Calculated properties

Compound & Space group & Case & Functional & Remark & Result & experimental value \\
\hline
monoclinic Rb$_4$Au$_2$HCl & P2/m & - & DFT (PBEsol) & - & calculated band gap 2.21 eV & - \\
trigonal SnCdS$_2$ & P3m1 & with the lattice vectors of SnHgS$_2$ & PET-MAD-S 1.6 (machine-learned potential) & without LO-TO splitting & highest optical phonon frequency at Γ 347 cm⁻¹ & - \\
orthorhombic Ta$_5$Cu & Cmmm & - & WC & - & calculated band gap 0.00 eV & - \\
tetragonal MnGaSi & I4/mmm & +1% isotropic strain within the (001) plane & DFT (r2SCAN) & - & lattice parameter a 2.970 angstrom; unit-cell parameter c 18.21 angstrom; ρ 6.316 g/cm³; mean nearest-neighbour (NN) spacing 2.410 angstrom; shortest bond length from Si to its first coordination sphere 2.353 angstrom; maximum first-shell bond length around silicon 2.970 angstrom & - \\
tetragonal B$_2$NP & P-4m2 & at 2 GPa & r2SCAN-L & - & cell volume per atom 8.6 A^3/atom & - \\
orthorhombic YAlO$_3$ & Imma & - & r2SCAN+D3(BJ) & - & minimum optical phonon frequency ω$_{min}$ at the Γ point (imaginary modes negative) 102.1 cm⁻¹; relative permittivity ε$_r$ (electronic contribution, averaged over directions) 3.937; mean long-wavelength refractive index 1.984 & YAlO3 (orthorhombic distorted perovskite (Pbnm), Pnma): electronic permittivity = 3.625 (single crystal, along b, 300 K, spectroscopic ellipsometry); YAlO3 (perovskite): refractive index = 1.94 (emission peak 347 nm) \\
orthorhombic Al$_4$CO$_4$ & Cmc2$_1$ & +0.75% strain applied along the [001] axis & HSE06+BSE & - & real part of the complex refractive index at 589 nm with excitonic effects 1.908 & unstrained Al4CO4 (orthorhombic): refractive index = 1.985 (at 589 nm, least principal value) \\
Pb3SnO6 & R-3 & +2% uniaxial strain along [11-20] & DFT (LDA) & - & cell volume per atom 13.9 A^3/atom & - \\
CaWO4 & I41/a & +1.5% uniaxial strain along [001] & hybrid DFT (HSE06) & - & calculated direct band gap 5.835 eV; strain energy per atom 0.893 meV per atom; stress along the uniaxial loading direction (positive for tension) 1.433 GPa & - \\
NbRu3Si4 & R3 & - & hybrid DFT (HSE06) & - & DOS near E$_F$ (about ±0.2 eV) 0.429 states/eV per atom; Voigt–Reuss–Hill shear modulus 102.7 GPa; Hill Young's modulus E$_H$ 267.6 GPa; elastic stiffness constant C$_{11}$ 383.8 GPa; elastic stiffness constant C$_{12}$ 152.2 GPa; elastic stiffness constant C$_{13}$ 128.6 GPa & - \\
La2Ni2I & P-6m2 & - & DFT (LDA) & - & DOS near E$_F$ (about ±0.2 eV) 0.972 states/eV per atom & - \\
rhombohedral Ca$_2$MgN$_6$C$_6$O$_6$ & R-3 & - & DFT (r2SCAN) & - & cell volume per atom 10.0 A^3/atom & - \\
tetragonal Zr$_2$N & I4$_1$/amd & - & rev-vdW-DF2 & - & minimum optical phonon frequency ω$_{min}$ at the Γ point (imaginary modes negative) 157.2 cm⁻¹ & - \\
trigonal Mg$_3$Mn$_3$Se$_4$Te$_2$ & P3m1 & - & HLE17 & not the ground state & highest spin moment of any atom 4.555 Bohr magnetons & - \\
hexagonal Sr$_2$Ag$_8$ZnHg & P-6m2 & - & hybrid DFT (HSE06) & - & DOS near E$_F$ (about ±0.4 eV) 0.323 states/eV per atom & - \\
Y2Zr2O7 & C2/m & - & DFT (r2SCAN) & - & E$_f$ -3.72 eV atom⁻¹ & Y2Zr2O7 (Fm-3m): formation enthalpy = -985.18 kcal/mol (298 K) \\
AlGaN2 & Pmc21 & - & DFT (r2SCAN) & - & ω$_{max}$(Γ) of the simulation cell 741.1 cm⁻¹; mixing energy relative to AlN and GaN in the P63mc structure 2.922 meV per atom & - \\
cubic Ca$_3$GeO$_5$ & P-43m & - & rVV10 & - & directional harmonic mean hole mass ⟨1/m$_h$*⟩⁻¹ 2.103 m₀ & - \\
pyroxene-type BiGaO$_3$ & - & uniaxial ε_[001] = +2.4%, ε$_⊥$ = 0 & r2SCAN+D4 & without LO-TO splitting & highest optical phonon frequency at Γ 737 cm⁻¹ & - \\
orthorhombic Fe$_6$Sn$_3$SiGe$_2$ & Immm & - & DFT (r2SCAN) & - & incompressibility 182 GPa & - \\
cubic SrCaAgAs & F-43m & - & mTASK & - & directional harmonic mean hole mass ⟨1/m$_h$*⟩⁻¹ 0.116 m₀ & - \\
cubic Ca$_2$BrF$_3$ & Pn-3m & - & DFT (PBEsol) & - & E$_f$ -3.14 eV atom⁻¹ & - \\
ScNbO4 & P21/c & - & DFT (PBEsol) & without LO-TO splitting & highest optical phonon frequency at Γ 822 cm⁻¹ & - \\
monoclinic Ba$_2$GeS$_2$Se$_2$ & P2$_1$/m & - & DFT (PBEsol) & - & electron band mass 0.44 m₀ & - \\
monoclinic HgTlInSnI$_4$ & Cm & - & DFT (PBEsol) & doubtful & relative permittivity ε$_r$ (electronic contribution, averaged over directions) 9.380; mean long-wavelength refractive index 3.063 & - \\
PtIn2 & Fm-3m & +2.4% biaxial strain in the (111) plane, other dimensions held & hybrid DFT (HSE06) & - & minimum optical phonon frequency ω$_{min}$ at the Γ point (imaginary modes negative) 115.9 cm⁻¹ & - \\
MgZn2AsClI2 & Pm & - & PET-OMAD-S+D3(BJ) (machine-learned potential) & - & Voigt–Reuss–Hill shear modulus 12.28 GPa; Hill Young's modulus E$_H$ 32.32 GPa; ω$_{max}$(Γ) of the simulation cell 318.3 cm⁻¹; mixing energy relative to Zn$_3$AsClI$_2$ and Mg$_3$AsClI$_2$ in the Pm structure -44.15 meV per atom; polycrystalline Poisson's ratio ν (Hill average) 0.316; aggregate compressional wave velocity V$_P$ 3.197 km/s & - \\
hexagonal RbCuSe & P6$_3$/mmc & - & HSE12 & - & calculated direct band gap 1.655 eV & - \\
tetragonal Sc$_3$PdNi$_2$ & P4/mmm & - & DFT (PBEsol) & - & ρλ perpendicular to the c-axis 7.748 10⁻¹⁶ Ω m²; ρλ along the c-axis 8.372 10⁻¹⁶ Ω m²; polycrystalline Poisson's ratio ν (Hill average) 0.338; aggregate compressional wave velocity V$_P$ 5.379 km/s; polycrystalline transverse sound velocity 2.662 km/s; Debye temperature derived from elastic moduli 353.4 K & - \\
LuScCu4O8 & I-4 & - & vdW-DF2 & doubtful: it includes the strain energy of another functional's geometry & mixing energy relative to ScCu$_2$O$_4$ and LuCu$_2$O$_4$ in the I41/a structure 1.514 meV per atom & - \\
CeNiAs & P63/mmc & - & PBEsol+SOC & - & net spin moment 0.23 μ_B/atom & - \\
monoclinic CrAuTe$_4$ & P2/m & - & DFT (PBEsol) & not the ground state & DOS near E$_F$ (about ±0.2 eV) 0.351 states/eV per atom; spin polarisation in the vicinity of the Fermi level -28.98 %; highest spin moment of any atom 2.818 Bohr magnetons & - \\